DFT results

Q: What does LDA (VWN) give for Nb3Cr2Mo4 (space group P-3m1) (in the unit cell of Nb3W2Mo4) (remark: doubtful)?
A: The DOS near EF (about ±0.2 eV) is 0.680 states/eV per atom.

Q: What does PBEsol+D3(BJ) give for Cu2CdSiTe4 (space group Ama2) (+4.5% shear strain between [100] and [010])?
A: The harmonic average of the effective mass of holes over crystal directions is 0.162 mₑ.

Q: What does HSE06 give for cubic thallous bromide (space group Pm-3m)?
A: The theoretical lowest direct band-gap energy E_dir is 2.694 eV and the harmonic average of the effective mass of holes over crystal directions is 0.405 mₑ.
In experiments on it, the smallest direct gap is 3.02 eV and the hole mass is 0.7 m_e (cubic, polaron).

Task: estimate the rVV10 result for C6H5NS3 (space group P21/m) (at a pressure of 1 GPa).
Answer: electron band mass 1.46 mₑ

Task: estimate the r²SCAN+SOC result for Sc4ZrN5 (space group I4/m) ((100)-plane biaxial strain: +0.5%).
Answer: DOS near EF (about ±0.2 eV) 0.144 states/eV per atom

Task: estimate the HSEsol result for C2Cl2FNS (space group P212121) ((001)-plane biaxial strain: +1.2%).
Answer: theoretical lowest direct band-gap energy E_dir 5.175 eV

Task: estimate the LDA result for Si7C5Ge2 (space group R3m) (at a pressure of 2 GPa).
Answer: atomic volume 12.6 Å^3/atom

Task: estimate the PBEsol+SOC result for Co4PdCu (space group P-6).
Answer: DOS near EF (about ±0.2 eV) 0.965 states/eV per atom, max. atomic spin moment ms 1.720 μB and magnitude of the largest atomic orbital magnetic moment 0.075 μB

Task: estimate the r2SCAN result for cadmium tin nitride (space group I-42d).
Answer: atomic volume 15.7 Å^3/atom

Q: What does r2SCAN give for Au4In3Sb3 (space group P3m1)?
A: The lattice constant a is 4.585 angstrom, the length of lattice vector c is 13.29 angstrom, the D_calc is 10.27 g/cm³, the average nearest-neighbor distance ⟨dNN⟩ is 2.828 angstrom, the minimum first-shell distance around Au is 2.781 angstrom and the d_max from Au to its first coordination shell is 3.142 angstrom.

Q: What does HSE06 give for Mn6ZnSn (space group Pm) (at a pressure of 4 GPa) (remark: doubtful: the cells may be in different spin or electronic states, so their differences needn't come from the stated change)?
A: The net spin moment is 0.15 μB per atom.

Q: What does PBEsol give for Zn5OTe4 (space group I-4)?
A: The electron band mass is 0.07 mₑ.

Task: estimate the HISS result for TiRh4Zn2Ge (space group P4/mmm) (P4/mmm order with 100% unlike pairs).
Answer: DOS near EF (about ±0.4 eV) 0.211 states/eV per atom

Task: estimate the rMGGAC result for LaNa3Se3 (space group R-3).
Answer: electron band mass 1.48 mₑ

Task: estimate the PBEsol result for indium trifluoride (space group Pm-3m) (remark: without LO-TO splitting).
Answer: top zone-centre optical mode 542 cm-1

Q: What does r²SCAN+rVV10 give for C4H5N3O2 (space group P1) (-1.5% uniaxial strain along [100])?
A: The electron band mass is 3.19 mₑ.

Task: estimate the LDA result for TlInCdGeTe4 (space group I222) (in the unit cell of TlInCdGeSe4).
Answer: DOS near EF (about ±0.2 eV) 0.142 states/eV per atom

Q: What does PBEsol give for CaMgZnSi2 (space group I-4m2) (in the unit cell of CaAgZnSi2)?
A: The bulk modulus K is 84 GPa.

Q: What does PBEsol give for CaPdBN (space group P4/nmm)?
A: The E_f is -1.00 eV per atom.

Task: estimate the SevenNet-l3i5 (machine-learned potential) result for CuAu-type LiBi.
Answer: E_f -0.37 eV per atom

Task: estimate the MACE-MPA-0 (machine-learned potential) result for Ni2Au3CuSn6 (space group P-31m) (remark: without LO-TO splitting).
Answer: top zone-centre optical mode 203 cm-1

Q: What does r2SCAN give for K2InAsI6 (space group R3)?
A: The electron band mass is 0.14 mₑ.

Task: estimate the HSE06 result for Nb4W2CoPt (space group R-3m).
Answer: DOS near EF (about ±0.2 eV) 0.554 states/eV per atom, spin polarization around the Fermi energy -26.55 % and max. atomic spin moment ms 1.980 μB

Task: estimate the PBEsol result for RbMoBr6 (space group R-3m).
Answer: atomic volume 31.4 Å^3/atom

Task: estimate the r2SCAN result for plutonium(III) oxysulfide (space group P-3m1) (under uniaxial strain of +2.4% in the [0001] direction, other dimensions fixed).
Answer: max. atomic spin moment ms 4.956 μB, strain energy 5.008 meV/atom and uniaxial stress (tension positive) 4.005 GPa

Q: What does r2SCAN give for Sr2ZrNi3Sb4 (space group P-4m2)?
A: The atomic volume is 22.5 Å^3/atom.

Task: estimate the PET-OMAD-S (machine-learned potential) result for Cu3AgZn2Si2Te8 (space group C2) (+1% biaxial strain in the (010) plane, other dimensions held).
Answer: strain energy 1.920 meV/atom and average in-plane stress (σxx + σyy)/2 (tensile > 0) 1.114 GPa

Q: What does r2SCAN give for La6CoSn2 (space group P-62m)?
A: The E_f is -0.47 eV per atom.

Q: What does PET-OMat-S+D3(BJ) (machine-learned potential) give for C6H12 (space group P21/c) (at a pressure of 1 GPa)?
A: The atomic volume is 7.0 Å^3/atom.
When C6H12 (P21/c) at ambient pressure is measured, the volume is 8.02 Å³/atom (110 K, diffraction).

Q: What does r2SCAN give for CaMgAl2O5 (space group Cm)?
A: The electron band mass is 0.41 mₑ.

Task: estimate the r2SCAN result for Sb3NbO7 (space group C2221).
Answer: electron band mass 0.59 mₑ

Q: What does PBEsol give for PbCd4Se5 (space group I-4)?
A: The low-frequency dielectric constant is 11.4.